Simulation summary

Compound; Space group; System; Method; Remark; Volume [Å³/atom]; observed
zinc germanium arsenide; Aem2; -; r²SCAN; -; 22.7; ZnGeAs2 (I-42d): volume 22.40 Å³/atom (diffraction)
Ru3Co5; Pmm2; -; GGA-PBEsol; -; 11.4; -
YbAg2; Fd-3m; -; PET-OMat-S (machine-learned potential); -; 20.9; YbAg2 (Imma): volume 22.93 Å³/atom (diffraction)
SbAl4BAs6; P3m1; -; OFR2; -; 22.7; -
Cd3Mg3Se2Te4; Cm; -; r²SCAN; -; 32.2; -
TiIrO4; Cmmm; -; r²SCAN; -; 10.6; -
In3S4; Fd-3m; -0.5% uniaxial strain along [001]; PET-MAD-S 1.6 (machine-learned potential); -; 24.1; unstrained In3S4 (Fd-3m): volume 22.02 Å³/atom (diffraction)
lutetium polonide; Fm-3m; -; r²SCAN; doubtful; 29.9; volume 29.20 Å³/atom (diffraction)
Cu2HfZr2S8; C2/m; -; r²SCAN; -; 20.3; -
NbP6O12; R-3; -; vdW-DF2; -; 15.5; -
tin telluride; I41md; -; LDA; -; 31.2; SnTe (Fm-3m): volume 31.45 Å³/atom (diffraction)
molybdenum trioxide; P-421m; -; WC; -; 14.1; MoO3 (Pnma): volume 12.69 Å³/atom (diffraction)